Simulation summary

Fr<sub>2</sub>NbSeICl<sub>4</sub> (I4mm) by PBEsol → atomic volume 34.2 Å³ per atom
Sc2InAlN4 (Pm), -1% uniaxial strain along [010] by HSE06 → theoretical band-gap energy 3.00 eV
Sr<sub>4</sub>AsI<sub>5</sub> (C2/m) by HSE06 → atomic volume 43.0 Å³ per atom
CdZnSnSe<sub>4</sub> (I-4) by PBEsol → formation enthalpy -0.48 eV/atom
YSc2GaN4 (Cmmm), -2.4% biaxial strain in the (001) plane by HSE06 → theoretical minimum direct energy gap 1.364 eV
Rb<sub>2</sub>GeF<sub>4</sub>Br<sub>2</sub> (I4/mmm), +2.25% biaxial strain in the (100) plane, other dimensions held by r²SCAN+rVV10 → strain energy 3.257 meV atom⁻¹, avg. in-plane stress (+ = tension) 0.895 GPa
magnesium germanium nitride (MgGeN<sub>2</sub>) (P3m1), -2% uniaxial strain along [0001] by HSE06 → theoretical band-gap energy 1.48 eV [experimental value: MgGeN2 (Pna21): band gap = 4.28 eV (film, optical transmittance)]
LaFe<sub>2</sub>SbAs (Cmcm) by HISS (remark: doubtful: the cell isn't fully relaxed) → theoretical band-gap energy 0.00 eV
MgPb<sub>2</sub>SSe<sub>2</sub> (P3m1) by PET-OMat-S (machine-learned potential) → lowest Γ-point phonon frequency excluding acoustic modes (imaginary reported as negative) 43.91 cm-1
ScRuZn2 (I4/mmm), on the lattice of YRuZn2 by r2SCAN → resistivity–mean free path product in the basal plane 11.38 10⁻¹⁶ Ω m², c-axis resistivity scaling figure of merit (ρ<sub>0λ</sub>) 17.49 10⁻¹⁶ Ω m²
Hf<sub>2</sub>N<sub>2</sub>S (Immm) by r2SCAN → lowest Γ-point phonon frequency excluding acoustic modes (imaginary reported as negative) 103.8 cm-1, mean phonon thermal conductivity κ<sub>ph</sub> at a temperature of 300 K 17.66 W/m·K, mean κ<sub>lat</sub> of the monoisotopic crystal at T = 300 K 17.86 W/m·K
MgHg<sub>3</sub>SeTe<sub>3</sub> (R3m), +0.8% biaxial strain in the (0001) plane by HSE06 → atomic volume 33.8 Å³ per atom
TiPd<sub>4</sub> (I4/m) by PBEsol → resistivity–mean free path product in the basal plane 15.60 10⁻¹⁶ Ω m², c-axis resistivity scaling figure of merit (ρ<sub>0λ</sub>) 12.73 10⁻¹⁶ Ω m², isotropic Poisson ratio (VRH) 0.352, aggregate compressional wave velocity V<sub>P</sub> 5.173 km/s, transverse wave speed c<sub>T</sub> in a polycrystalline solid 2.470 km/s, Debye temperature (elastic) 338.5 K
Rh<sub>2</sub>PtCuAl<sub>4</sub> (C222) by HSE06 → formation enthalpy -1.03 eV/atom
Sc<sub>3</sub>CoAl<sub>3</sub>Sn<sub>2</sub> (P-62m) by MACE-MPA-0 (machine-learned potential) → formation enthalpy -0.57 eV/atom
InAu<sub>2</sub>Bi (Pmmn) by BEEF-vdW → formation enthalpy -0.11 eV/atom